{"formula": "dicopper antimonide", "sg": "P4/nmm, #129", "case": "(001) surface plane, t_film = 6.2 Å", "xc": "DFT (PBE)", "remark": "doubtful", "density of states within about 0.2 eV of the Fermi energy [states/eV per atom]": 0.348}
{"formula": "rock-salt cadmium telluride", "case": "(110) surface plane, t_film = 8.6 Å", "xc": "DFT-LDA", "vacuum work function [eV]": 5.13, "observed": "CdTe (F-43m): work function = 5.7 eV (p-type)"}
{"formula": "CGe3Pb2SiSn", "sg": "Amm2, #38", "case": "(010) surface plane, t_film = 16.6 Å", "xc": "DFT (PBEsol)", "surface formation energy [J/m^2]": 0.80}
{"formula": "FeB-type hafnium monosilicide", "sg": "Pnma, #62", "case": "(100) surface plane, t_film = 3.4 Å", "xc": "PET-OMat-S (machine-learned potential)", "surface formation energy [J/m^2]": 2.25}
{"formula": "Mg4P4PbSn", "sg": "I-42m, #121", "xc": "r2SCAN meta-GGA", "remark": "doubtful: the cell and its end members may not have kept one structure", "mixing enthalpy with respect to P-4m2 Mg2PbP2 and P-4m2 Mg2SnP2 [meV per atom]": 1.838}
{"formula": "Al2As2GaN", "sg": "Imm2, #44", "case": "(100) surface plane, t_film = 3.8 Å", "xc": "DFT (PBE)", "computed bandgap energy [eV]": 2.14}
{"formula": "Au3Sc", "sg": "P63/mmc, #194", "xc": "PET-OMat-S (machine-learned potential)", "ΔEf [eV atom⁻¹]": -0.61}
{"formula": "PdSeO3", "sg": "P21/m", "case": "sheet, 1 layer", "xc": "optB88-vdW", "ionization energy [eV]": 5.34}
{"formula": "GaInS2", "sg": "P-3m1, #164", "case": "atomically thin sheet, 1 monolayer", "xc": "rev-vdW-DF2", "remark": "doubtful", "electron affinity χ [eV]": 4.77}
{"formula": "Al3Cu2Ni", "sg": "P-3m1, #164", "case": "(10-10) surface plane, t_film = 10.7 Å", "xc": "DFT (PBEsol)", "vacuum work function [eV]": 4.52}
{"formula": "Mo3RbTe3", "sg": "P63/m, #176", "xc": "DFT (PBEsol)", "a-axis length [Å]": 9.802, "lattice parameter c [Å]": 4.568, "density [g/cm³]": 6.606, "average nearest-neighbor distance [Å]": 2.857, "shortest interatomic distance [Å]": 2.638, "observed": "a = 9.812 Å"}
{"formula": "CoCuNi", "sg": "Imm2, #44", "case": "(100) surface plane, t_film = 6.2 Å", "xc": "DFT (PBEsol)", "magnetic moment per atom [μB per atom]": 0.80}
{"formula": "β-gallium selenide", "sg": "P63/mmc, #194", "xc": "r²SCAN+D3(BJ)", "computed widest band gap in the vicinity of the Fermi level [eV]": 1.338, "computed occupied-unoccupied gap [eV]": 1.338, "observed": "band gap = 1.94 eV (photoconductivity onset)"}
{"formula": "rock-salt barium oxide", "case": "(110) surface plane, t_film = 7.9 Å", "xc": "rigid-ion Morse (force field)", "surface formation energy [J/m^2]": 1.00}
{"formula": "CdPbSnS3", "sg": "Pm", "xc": "DFT (PBE)", "density [g/cm³]": 5.835, "average nearest-neighbor distance [Å]": 2.697, "a-axis length [Å]": 7.147, "b [Å]": 4.089, "lattice parameter c [Å]": 10.41, "angle between the a and c axes of the conventional cell [deg]": 91.55}
{"formula": "Hf2N8Sn3Zr", "sg": "C2/m, #12", "xc": "PET-OMat-S (machine-learned potential)", "ΔEf [eV atom⁻¹]": -0.73}
{"formula": "antiferrodistortive strontium titanate", "case": "(100) surface plane, t_film = 11.1 Å", "xc": "DFT (PBE)", "electron affinity χ [eV]": 3.69, "observed": "SrTiO3 (perovskite, Pm-3m): electron affinity = 4.1 eV"}
{"formula": "zinc selenide", "case": "(110)-oriented slab, slab thickness of about 12 Å", "xc": "PBE+D3", "computed bandgap energy [eV]": 1.83}
{"formula": "Hf2N5Zr3", "sg": "C2/m, #12", "xc": "DFT (PBE)", "a-axis length [Å]": 5.603, "b [Å]": 3.237, "lattice parameter c [Å]": 13.34}
{"formula": "K5NaO8Sb2", "sg": "P2, #3", "case": "substitutional nitrogen impurity at the oxygen site (site 2 of 4), 12.5% N doping", "xc": "DFT (PBEsol)", "computed widest band gap in the vicinity of the Fermi level [eV]": 0.804, "computed occupied-unoccupied gap [eV]": 0.637}
{"formula": "gallium oxide", "case": "(100)-oriented slab, thickness ~12 Å, Al replacing the outermost Ga atoms", "xc": "DFT (PBEsol)", "average nearest-neighbor distance [Å]": 1.856, "z_max − z_min of the atomic positions [Å]": 9.873, "nearest-neighbour separation between a substitutional atom and the host film [Å]": 1.810}
{"formula": "HfN3TiZr", "sg": "Imm2, #44", "case": "(010) surface plane, t_film = 4.5 Å", "xc": "DFT (PBEsol)", "computed bandgap energy [eV]": 0.00}
{"formula": "Ir5Ru", "sg": "C2/m, #12", "case": "(010) surface plane, t_film = 4.0 Å", "xc": "r2SCAN meta-GGA", "computed bandgap energy [eV]": 0.00}
{"formula": "AlN4Sc3", "sg": "Pmmm, #47", "case": "neutral aluminum monovacancy, +0.75% biaxial strain in the (100) plane (cubic {110}), 32-atom supercell", "xc": "DFT (PBEsol)", "remark": "doubtful", "total spin magnetic moment of the cell [Bohr magnetons]": 0.471, "highest spin magnetic moment among all atomic sites [Bohr magnetons]": 0.041}